DFT results

cubic zirconia (Fm-3m)
functional: HSE06@PBE
calculated E_g^dir: 5.713 eV
experiment: ZrO2 (monoclinic, P21/c): smallest direct gap 5.3 eV (electron energy loss spectroscopy)